Simulation summary

At the PET-OMat-S (machine-learned potential) level, Ge<sub>2</sub>BiSbTe<sub>5</sub> in Cm shows a highest phonon frequency at q = 0 for the cell used in the calculation of 168.3 cm^-1. At the PBEsol level, As replacing Si in ordered Ge<sub>0.75</sub>Si<sub>0.25</sub> in P3m1 (1/9 substitution) shows a substitutional energy of 0.42 eV. At the r²SCAN level, ordered Ta<sub>1.5</sub>Nb<sub>1.5</sub>W in Pmmm shows a crystal density of 14.19 g/cm^3, a mean nearest-neighbour distance of 2.818 Å, a unit cell dimension a of 3.261 Å, a cell length b of 4.615 Å, a lattice parameter c of 9.248 Å and a mean bond length at the W site for 8-fold coordination of 2.827 Å. At the PBEsol level, the (001) orthorhombic nickel germanide surface in Pnma (film thickness 11.7 Å) (remark: doubtful: it includes the strain energy of another functional's geometry) shows a specific surface energy of 1.65 J/m². According to PBEsol, a neutral Fe-on-Co antisite in Heusler FeCo<sub>2</sub>Ge in Fm-3m (32-atom supercell) (remark: doubtful) has an electronic density of states near the Fermi level (within about 0.4 eV) of 0.720 states/eV per atom, a DOS spin polarization near E<sub>F</sub> of -41.14 % and a total spin magnetic moment of the cell of 43.51 Bohr magnetons. According to PBE, Ga<sub>4</sub>AlAs<sub>3</sub>Sb<sub>2</sub> in Cm has a ΔH<sub>f</sub> of -0.27 eV atom⁻¹. At the PBEsol level, the (110) Heusler TaRu<sub>2</sub>Al surface (film thickness 4.3 Å) shows a specific surface energy of 2.79 J/m². At the r²SCAN level, ordered Be<sub>5</sub>Hf<sub>0.5</sub>Zr<sub>0.5</sub> in P6/mmm shows an electronic density of states near the Fermi level (within about 0.4 eV) of 0.223 states/eV per atom. According to PET-MAD-S 1.6 (machine-learned potential), MnP-type tungsten phosphide in Pnma has a volume per atom of 14.5 Å^3/atom. Measurements on it find a volume of 14.39 Å³/atom (diffraction). At the PBE level, the neutral C vacancy (site 3 of 5) in ordered Ge<sub>0.2</sub>Si<sub>0.8</sub>C in Cm (30-atom supercell, elemental reference states) shows a formation enthalpy of 4.22 eV. At the PET-OMAD-S (machine-learned potential) level, the (001) ZrTi<sub>2</sub>N<sub>3</sub> surface in Immm (film thickness 9.2 Å) shows a specific surface energy of 3.19 J/m². According to PBEsol, the (100) CaPd<sub>2</sub>As<sub>2</sub> surface in I4/mmm (film thickness 6.4 Å) has a mean nearest-neighbour distance of 2.571 Å, a separation of the film's two opposite outermost atomic planes of 4.705 Å and a minimum atomic pair distance r<sub>min</sub> of 2.429 Å.